As measured, bulk PdSe2 (layered pentagonal, Pbca) has a band gap of 0.49 eV (300 K, photoconductor spectral response). When the (010) surface of PdSe2 (Pa-3) (9.0 Å film) is calculated with HSE12, the calculated Eg is 0.00 eV. We ran HSE06 on MnO6Sr2Te(100) surface (I4/m, No. 87) (8.4 Å film) (remark: not the ground state; doubtful: the run may have ended in a false, metastable or unconverged electronic or spin state) and found that its calculated Eg is 0.00 eV. We ran HSE06 on HfNi3Zr (Cmc21, No. 36) and found that its calculated Eg is 0.00 eV. When the (010) surface of TlF (Pmmn) (17.8 Å film) is calculated with HSE06, the calculated Eg is 4.11 eV. When NbV4W5(110) surface (P4/mmm, No. 123) (4.4 Å film) is calculated with HSE06, the calculated Eg is 0.00 eV. We ran PBEsol+SOC on FeAl6 (Cmcm) and found that its calculated Eg is 0.00 eV. When the (001) surface of Cr2Rh3Pt4 (C2/m) (22.9 Å film) is calculated with LDA (remark: not the ground state), the calculated Eg is 0.00 eV. When Al4Cu3(11-20) surface (R3m, No. 160) (4.1 Å film) is calculated with LDA, the calculated Eg is 0.00 eV.